Calculated properties

crystal & symmetry & case & theory & result & measured \\
\hline
BiVO$_4$ & P2$_1$3, cubic & - & r²SCAN & atomic volume 14.3 Å3/atom & BiVO4 (Pbcn): volume 13.51 Å³/atom (diffraction) \\
MgCN2 & R-3m & (01-12) surface & r2SCAN+rVV10 & specific surface energy 0.69 J/m² & - \\
cubic SrVO$_3$ & - & neutral O vacancy & r2SCAN with the RPA's correction & RPA-corrected E$_f$(V_O) 4.60 eV & - \\
antifluorite Na$_2$O & - & - & HSE06 & computed lowest direct bandgap 3.54 eV & - \\